Calculated properties

Mn2FeRh4Sb in Pmmn; r²SCAN; maximum local magnetic moment: 4.06 μ_B; volume magnetization μ<sub>0M</sub>: 1.39 T; magnitude of the spin polarization at the Fermi level: 6 %; energy advantage of parallel spin alignment over the best alternative arrangement: 18 meV per magnetic atom
Mn4VS5 in I4/m; r2SCAN+rVV10; maximum local magnetic moment: 4.25 μ_B; volume magnetization μ<sub>0M</sub>: 0.00 T; energy advantage of parallel spin alignment over the best alternative arrangement: -122 meV per magnetic atom
MnTa(PO<sub>4</sub>)<sub>3</sub> in R-3, rhombohedral; r2SCAN+U; maximum local magnetic moment: 2.58 μ_B; volume magnetization μ<sub>0M</sub>: 0.00 T; energy advantage of parallel spin alignment over the best alternative arrangement: -4 meV per magnetic atom
Ti<sub>4</sub>Fe<sub>9</sub>Ga<sub>3</sub> intermetallic in Pm-3m, cubic; r²SCAN; maximum local magnetic moment: 2.80 μ_B; volume magnetization μ<sub>0M</sub>: 0.94 T; magnitude of the spin polarization at the Fermi level: 21 %; energy advantage of parallel spin alignment over the best alternative arrangement: 17 meV per magnetic atom
Cr<sub>2</sub>Mn<sub>7</sub>Si<sub>2</sub>B<sub>9</sub> in Cmcm, orthorhombic; r²SCAN (remark: the magnetic order is undecided); maximum local magnetic moment: 2.42 μ_B; volume magnetization μ<sub>0M</sub>: 0.02 T; magnitude of the spin polarization at the Fermi level: 21 %; energy advantage of parallel spin alignment over the best alternative arrangement: -20 meV per magnetic atom
Na5Fe6O12 in P-1; r2SCAN+U+rVV10 (remark: the magnetic order is undecided); maximum local magnetic moment: 4.02 μ_B; volume magnetization μ<sub>0M</sub>: 0.42 T; magnitude of the spin polarization at the Fermi level: 100 %; energy advantage of parallel spin alignment over the best alternative arrangement: -4 meV per magnetic atom
LTT La<sub>2</sub>NiO<sub>4</sub>; HSE06; maximum local magnetic moment: 1.64 μ_B; volume magnetization μ<sub>0M</sub>: 0.00 T; energy advantage of parallel spin alignment over the best alternative arrangement: -113 meV per magnetic atom; vs experiment: ordered moment = 1.7 μB (for Ni, roughly)
hulsite (Fe<sub>3</sub>O<sub>2</sub>(BO<sub>3</sub>)); r2SCAN+U (remark: the magnetic order is undecided); maximum local magnetic moment: 4.01 μ_B; volume magnetization μ<sub>0M</sub>: 0.00 T; energy advantage of parallel spin alignment over the best alternative arrangement: -51 meV per magnetic atom; vs experiment: Fe3O2(BO3) (low-temperature charge-ordered ludwigite, doubled c, Pnma): ordered moment = 3.9 μB (for Fe, 10 K, neutron powder diffraction)